{"compound": "tetragonal Ca4OP2", "space_group": "I4/mmm", "method": "HSE06@PBE", "computed smallest direct gap [eV]": 2.480}
{"compound": "tetragonal GeO4Zr", "space_group": "I-4m2", "system": "external pressure of 6 GPa", "method": "GW (G₀W₀@PBE)", "computed smallest direct gap [eV]": 5.604}
{"compound": "2H-MoTe2", "space_group": "P63/mmc", "method": "vdW-DF-cx", "computed smallest direct gap [eV]": 0.996, "experiment": "smallest direct gap = 1.06 eV (roughly, as the A exciton's energy, at an unstated temperature, by spectroscopic ellipsometry, on exfoliated multilayer flakes)"}
{"compound": "GaAlAs2", "space_group": "P3m1", "system": "-1.6% biaxial strain in the (0001) plane", "method": "PBE+D3(BJ)", "computed smallest direct gap [eV]": 0.915}
{"compound": "S", "space_group": "P3121", "method": "HSE06@PBE", "computed smallest direct gap [eV]": 3.681}
{"compound": "trigonal AlAs2In5P4", "space_group": "P3m1", "system": "(0001) in-plane biaxial strain of -3%", "method": "HSE06@PBE", "computed smallest direct gap [eV]": 1.065}
{"compound": "orthorhombic Na2O5Si2", "space_group": "Ccc2", "system": "(001) in-plane biaxial strain of +1%", "method": "HSE06@PBE", "computed smallest direct gap [eV]": 6.328}
{"compound": "rock salt HRb", "space_group": "Fm-3m", "method": "GW (G₀W₀@PBE)", "computed smallest direct gap [eV]": 5.221, "experiment": "band gap = 4.91 eV (powder, optical transmission)"}
{"compound": "tetragonal F4Si", "space_group": "I4/mmm", "system": "external pressure of 2 GPa", "method": "HSE06@PBE", "computed smallest direct gap [eV]": 9.296}
{"compound": "cubic AlLaO3", "method": "PBE0@PBE", "computed smallest direct gap [eV]": 6.005, "experiment": "AlLaO3 (R-3c): band gap = 5.6 eV (single crystal, optical measurement)"}
{"compound": "cristobalite-type BO4P", "space_group": "I-4", "system": "[110] axis strained by -1.5%, remaining dimensions unchanged", "method": "hybrid DFT (HSE06)", "computed smallest direct gap [eV]": 9.461}
{"compound": "cristobalite-type BAsO4", "space_group": "I-4", "method": "PBE0@PBE", "computed smallest direct gap [eV]": 7.496}